Crystal & Symmetry & Case & Theory & Result & observed \\
\hline
La$_3$MnFeS$_7$ & #173 & - & DFT (r2SCAN) & ρ$_{calc}$ 4.55 g/cc; ΔE vs. competing phases -11 meV atom⁻¹; atomization energy per atom 5.25 eV atom⁻¹ & - \\
LiSrCu & #12 & - & G0W0@r2SCAN & hot-electron lifetime at 2 eV (G0W0) 3.15 fs; G0W0 electron inelastic mean free path at 2 eV 1.2 nm; G0W0 electron inelastic mean free path at 5 eV 0.3 nm; G0W0 hole lifetime at 2 eV 6.2 fs; inelastic mean free path (IMFP) of 2 eV holes from G₀W₀ 1.3 nm & - \\
ZrNiB$_4$ & #65 & - & r2SCAN, from the Fermi surface & average plasma frequency 3.46 eV & - \\
Cu$_7$Ge & #225 & - & DFT (r2SCAN) & intermediate principal plasma energy normalized to the largest 1; α$_{sol}$ (flat surface) 23 %; daylight transmittance at a film thickness of 10 nm 29 %; −ε′/ε″ (532 nm) 0.92; power reflection coefficient at 532 nm 68 %; reflectivity difference ΔR between polarisations at λ = 532 nm 0 points & - \\
BaMg5Au3 & Cmcm & (010) surface & DFT (r2SCAN) & surface formation energy 0.74 J m-2 & - \\
Zr$_5$AlPb$_2$(001) & #140 & - & DFT (r2SCAN) & workfunction 3.67 eV & - \\
chalcopyrite CuGaTe$_2$ & - & - & DFT (r2SCAN) & ion-clamped dielectric constant 11.69; lowest Γ-point optical vibrational wavenumber 60 1/cm; highest zone-centre phonon wavenumber with the longitudinal-optical (LO) correction 215 1/cm; mean polar phonon frequency 171 1/cm & electronic permittivity = 8 (chalcopyrite, from refractive index squared) \\
Cu$_2$SiS$_3$ & #14 & - & hybrid DFT (HSE06) & calculated band-gap energy 2.52 eV & Cu2SiS3 (Cc): band gap = 2.56 eV (powder) \\
hexagonal HoNi₃Be₂ intermetallic & P6/mmm, no. 191 & - & DFT (r2SCAN) & formation energy -0.48 eV atom⁻¹ & - \\
B$_6$P(10-11) & #166 & - & DFT (r2SCAN) & VBM depth below vacuum 6.06 eV & - \\
Mg$_2$ZnS$_3$ & #9 & - & hybrid DFT (HSE06) & calculated smallest direct gap 4.12 eV & - \\
Ti$_3$MoC$_3$ & #63 & - & DFT (r2SCAN) & ρ$_{calc}$ 5.81 g/cc; ΔE vs. competing phases 81 meV atom⁻¹; atomization energy per atom 6.83 eV atom⁻¹; electronic density of states at the Fermi level N(E$_F$) 0.28 per eV per atom & - \\